| Compound | Symmetry | Case | Method | Remark | Result | observed |
|---|---|---|---|---|---|---|
| Nd3Te4 | I-43d | - | BLYP | - | cell volume per atom 33.5 Å³ per atom | volume = 29.95 Å³/atom (diffraction) |
| Al2SiO4(OH)2 | Pnma | - | PBE+D3 | - | lattice parameter along the a axis 9.001 Å; b-axis length 8.565 Å; unit cell dimension c 4.678 Å | - |
| cubic perovskite thallium manganese trichloride | Pm$\bar{3}$m | - | HSEsol | in its own antiferromagnetic order | net magnetization 0.00 μ_B/atom | - |
| orthorhombic chromous orthosilicate (Cr$_{2}$SiO$_{4}$) | Fddd | - | BLYP | in its own antiferromagnetic order | net magnetization 0.00 μ_B/atom | - |
| rocksalt strontium monoselenide | Fm$\bar{3}$m | - | r2SCAN+D4 | - | zone-centre transverse optical phonon frequency 138 cm-1 | zone-centre TO phonon = 141 cm⁻¹ |
| B1 praseodymium monoarsenide | - | - | PBE0 | - | E$_{f}$ -1.77 eV/atom | formation enthalpy = -1.59 eV/atom (NaCl structure) |
| monoclinic mercurous sulphate (Hg$_{2}$SO$_{4}$) | P2/c | - | revTPSS | - | cell volume per atom 17.4 Å³ per atom | volume = 16.59 Å³/atom (295 K, diffraction) |
| tetragonal thulium(III) phosphate (TmPO$_{4}$) | I4$_{1}$/amd | - | revPBE | - | shear modulus (isotropic average) 63.4 GPa; effective isotropic Young modulus Y 163 GPa; isotropic Poisson ratio ν 0.288; c$_{11}$ 227 GPa; c$_{12}$ 25.4 GPa; c$_{13}$ 90.5 GPa | Young's modulus = 162 GPa (polycrystal, 98% dense), Poisson's ratio = 0.303 (polycrystal, 98% dense) |
| alpha-elemental gadolinium | - | - | DFT (r2SCAN) | - | c$_{33}$ 78.7 GPa; c$_{44}$ 22.9 GPa; c$_{66}$ 24.8 GPa | C33 = 71.2 GPa (single crystal), C44 = 20.77 GPa (quoted from Palmer) |
| geikielite (magnesium titanium trioxide) | - | - | revPBE | - | shear modulus (isotropic average) 79.6 GPa; effective isotropic Young modulus Y 203 GPa; isotropic Poisson ratio ν 0.275; c$_{11}$ 297 GPa; c$_{12}$ 123 GPa; c$_{13}$ 71.7 GPa | - |
| LiGaS2 | Pna21 | - | RPBE | - | cell volume per atom 21.4 Å³ per atom | volume = 20.01 Å³/atom (diffraction) |
| cubic HfRh$_{3}$ | Pm$\bar{3}$m | - | HSE06+D3 | - | cell volume per atom 14.3 Å³ per atom | volume = 14.96 Å³/atom (diffraction) |
| Sr2CuO2Br2 | I4/mmm | - | B3LYP | it relaxed far from the starting structure; in its own antiferromagnetic order | net magnetization 0.00 μ_B/atom | - |
| α-Fe2O3 | R-3c | - | optB88-vdW | - | c$_{33}$ 268 GPa; c$_{44}$ 67.3 GPa; c$_{66}$ 76.8 GPa | C33 = 299.2 GPa (single crystal, 298 K, ultrasonic), C44 = 85.69 GPa (hematite, single crystal, 298 K), C66 = 93.5 GPa (hematite, single crystal) |
| rhombohedral NaYbS$_{2}$ | R$\bar{3}$m | - | vdW-DF3-opt2 | - | cell volume per atom 21.7 Å³ per atom | volume = 22.07 Å³/atom (diffraction) |
| Heusler Ru$_{2}$TiSn | - | - | DFT (r2SCAN) | - | E$_{f}$ -0.65 eV/atom | - |
| gallium(III) antimonide (GaSb) | - | geometry from r2SCAN plus rVV10 nonlocal correlation | LC-ωPBE | - | calculated band gap 4.96 eV | band gap = 0.7 eV (cubic, 300 K) |
| tetragonal magnesium difluoride | - | - | B3LYP | - | electronic contribution to the dielectric constant 1.91 | electronic permittivity = 1.9 (rutile) |
| Yb$_{2}$CdS$_{4}$ thiospinel | - | - | OFR2 | - | spin magnetic moment of Yb 0.54 μB | - |
| Ru2 Si2 U1 | I4/mmm, No. 139 | - | r2SCAN+D4 | - | E$_{f}$ -0.83 eV/atom | - |
| graphite (C) | P63/mmc | - | DFT-PBE | it relaxed far from the starting structure | cell volume per atom 11.5 Å³ per atom | volume = 8.82 Å³/atom (diffraction) |
| hexagonal yttrium monoaluminate | P6$_{3}$/mmc | at the r2SCAN geometry | r2SCANh | - | calculated smallest direct gap 5.56 eV | - |
| wolframite nickel tungsten oxide | - | - | B3LYP | of the electrons alone, at long wavelengths | index of refraction 2.24; n$_{max}$ − n$_{min}$ 0.129 | - |
| SmNbO4 | C2/c | - | r2SCANh | of the electrons alone, at long wavelengths | index of refraction 2.07; n$_{max}$ − n$_{min}$ 0.101 | - |
| cubic LiIn | Fd$\bar{3}$m | - | DFT-PBE | - | lattice parameter along the a axis 6.900 Å | a = 6.786 Å (NaTl type, 300 K) |
| strontianite (SrCO3) | Pnma | - | HSE06+D3 | - | lattice parameter along the a axis 5.965 Å; b-axis length 5.082 Å; unit cell dimension c 8.357 Å | a = 6.023 Å (powder X-ray diffraction, on the paper's own axes) |
| alpha-cuprous azide | - | - | r2SCAN+D3 | - | cell volume per atom 11.8 Å³ per atom | - |
| manganese(II) aluminate spinel | Fd$\bar{3}$m | - | revPBE | - | E$_{f}$ -2.41 eV/atom | formation enthalpy = -501.4 kcal/mol (spinel, 298 K) |
| cubic Laves phase GdPt$_{2}$ | - | - | DFT (r2SCAN) | - | lattice parameter along the a axis 7.697 Å | a = 7.577 Å (C15 Cu2Mg type) |
| FeCr2O4 | Fd-3m | - | optB86b-vdW | - | shear modulus (isotropic average) 58.6 GPa; effective isotropic Young modulus Y 159 GPa; isotropic Poisson ratio ν 0.358; c$_{11}$ 247 GPa; c$_{12}$ 158 GPa; c$_{13}$ 158 GPa | shear modulus = 104.9 GPa (chromite, spinel, single crystal, 298 K), C11 = 322.5 GPa (chromite, single crystal, 298 K), C12 = 143.7 GPa (chromite, single crystal, 298 K) |
| orthorhombic Mn$_{3}$B$_{4}$ | Immm | - | DFT-PBE | - | lattice parameter along the a axis 2.952 Å; b-axis length 2.983 Å; unit cell dimension c 12.654 Å | a = 2.96, b = 3.032, c = 12.86 Å (diffraction, on the paper's own axes) |
| triclinic K$_{2}$Au$_{2}$SnS$_{4}$ | P$\bar{1}$ | - | BEEF-vdW | - | cell volume per atom 29.7 Å³ per atom | volume = 26.85 Å³/atom (diffraction) |